Simulation summary

crystal  symmetry  case  method  cell volume per atom [Å^3/atom]  expt.
Bi5Sb3  R3m  pressurized to 4.5 GPa  PBE+rVV10L  31.0  -
cubic perovskite cesium lead iodide  -  -  PBE+D3(BJ)  50.9  CsPbI3 (Pnma): volume 47.46 Å³/atom (295 K, diffraction)
CdKCO3F  P-6m2  -  r2SCAN  13.9  volume 14.44 Å³/atom (293 K, diffraction)
WTiO5  Pmn21  +1.5% equibiaxial strain in (100)  PET-OMat-S (machine-learned potential)  13.9  -
high quartz (silica)  -  uniaxial strain ε = -1% along [0001]  rigid-ion Morse (force field)  13.8  unstrained SiO2 (P6222): volume 13.23 Å³/atom (diffraction)
CuNa2SbI6  P4/m  -  PET-MAD-S 1.6 (machine-learned potential)  36.6  -
zinc-blende gallium phosphide  F-43m  -  r2SCAN  20.6  volume 20.24 Å³/atom (diffraction)
LiSi2  P-3m1  -  PBE  18.5  -